AgCuSn2 (Pnnm)
functional: WC
volume: 20.7 Å³/atom

SiC (Imm2), -3% biaxial strain in the (001) plane
functional: DFT (PBEsol)
volume: 10.5 Å³/atom
experiment: unstrained SiC (R3m): volume = 10.33 Å³/atom (diffraction)

Al1 La2 Pt1 Sn2 (Imm2)
functional: PET-OMAD-S (machine-learned potential)
volume: 25.9 Å³/atom

N5 Nb3 Ti2 (I4/mmm)
functional: DFT (PBEsol)
volume: 10.1 Å³/atom

TiS3 (P21/m)
functional: PBE+D3(BJ)
volume: 17.8 Å³/atom
experiment: volume = 18.12 Å³/atom (293 K, diffraction)

Ni4Ag5Sn3 (P3m1)
functional: DFT (PBEsol)
volume: 15.6 Å³/atom

GaAl2Sb2As (Imm2), +0.5% biaxial strain in the (001) plane
functional: DFT (PBE)
volume: 28.0 Å³/atom

hcp Pt
functional: PET-OMAD-S (machine-learned potential)
volume: 15.1 Å³/atom
experiment: Pt (Fm-3m): volume = 15.09 Å³/atom (diffraction)

CoNiGe2Si2 (R-3m)
functional: SevenNet-l3i5 (machine-learned potential)
volume: 13.9 Å³/atom

N2 W1 (P63/mmc)
functional: DFT (PBE)
volume: 9.7 Å³/atom
experiment: N2 W1 (R-3m): volume = 13.18 Å³/atom (diffraction)

Ta1 W1 (Amm2)
functional: EAM (force field)
volume: 16.8 Å³/atom

As2 In5 P3 (I-4m2)
functional: DFT (PBE)
volume: 27.7 Å³/atom

RuCoNi2Si8 (P2/m), -3% biaxial strain in the (001) plane
functional: PET-OMat-S (machine-learned potential)
volume: 13.4 Å³/atom

Ag2 Al1 Li1 (P4/mmm), (001)-plane biaxial strain: +1%
functional: MACE-MPA-0 (machine-learned potential)
volume: 16.2 Å³/atom
experiment: unstrained Ag2 Al1 Li1 (Fm-3m): volume = 15.74 Å³/atom (diffraction)

Ge1 O8 Zr3 (I-42m), under uniaxial strain of -2% in the [110] direction
functional: rigid-ion Morse (force field)
volume: 11.0 Å³/atom
experiment: unstrained Ge1 O8 Zr3 (I-42m): volume = 10.91 Å³/atom (diffraction)

Fe1 Ga1 Mo1 (I4mm), under uniaxial strain of +1.2% in the [001] direction
functional: DFT (PBEsol)
remark: doubtful
volume: 13.0 Å³/atom

Ge1 O8 Sn3 (Immm)
functional: DFT (PBE)
volume: 11.8 Å³/atom

B1 NbC
functional: rSCAN
volume: 11.2 Å³/atom
experiment: volume = 11.16 Å³/atom (diffraction)

Li4 Ni1 O8 Ru3 (R-3m)
functional: DFT (LDA)
remark: doubtful
volume: 8.6 Å³/atom

Ni1 Pd1 Si2 (P21/m)
functional: PET-OMAD-S (machine-learned potential)
volume: 13.2 Å³/atom

Hf1 La1 Li1 O6 Ti1 (F-43m), at a pressure of 2.5 GPa
functional: PET-MAD-S 1.6 (machine-learned potential)
volume: 12.3 Å³/atom

GeSi11 (Cm), -2.4% biaxial strain in the (001) plane
functional: GFN1-xTB (tight binding)
volume: 21.6 Å³/atom

Ru3 Ta1 (Pm-3m)
functional: PET-MAD-S 1.6 (machine-learned potential)
volume: 14.6 Å³/atom

CaSc2ZrO6 (P4/mmm)
functional: DFT (PBEsol)
volume: 12.2 Å³/atom